[GW (G₀W₀@r²SCAN)] K2MgZnAu2Se4 in C222, orthorhombic: theoretical energy gap = 2.8 eV
[r2SCAN] BaPdBi2O6 in R3, rhombohedral: formation enthalpy = -1.4 eV per atom
[PET-OMat-S (machine-learned potential)] wurtzite ZnTe in P63mc, -1.2% biaxial strain in the (0001) plane: V/N = 29 Å³ per atom; vs experimental value: unstrained ZnTe (P63mc): volume 27.59 Å³/atom (diffraction)
[PET-MAD-S 1.6 (machine-learned potential)] Au5In in P-6m2, hexagonal: formation enthalpy = 0.0 eV per atom
[r2SCAN] lanthanum hafnate in C2/m, monoclinic: wavenumber of the lowest-lying optical phonon at the Brillouin zone centre (negative if imaginary) = 76.11 cm^-1
[r2SCAN] HfCuSn in P6_3mc, hexagonal, uniaxial strain ∥ [1-100]: +2%, transverse dimensions constant: average DOS within approximately ±0.2 eV of the Fermi level = 0.352 states/eV per atom, E_strain = 4.657 meV/atom, uniaxial stress (+ tensile, − compressive) = 3.935 GPa
[HSE06] Lu2HfO5 in C2/c, monoclinic: V/N = 14 Å³ per atom
[rMS-RPBEl] W2GaC in R3m, +2.4% biaxial strain in the (0001) plane (remark: doubtful): E_strain = 8.916 meV/atom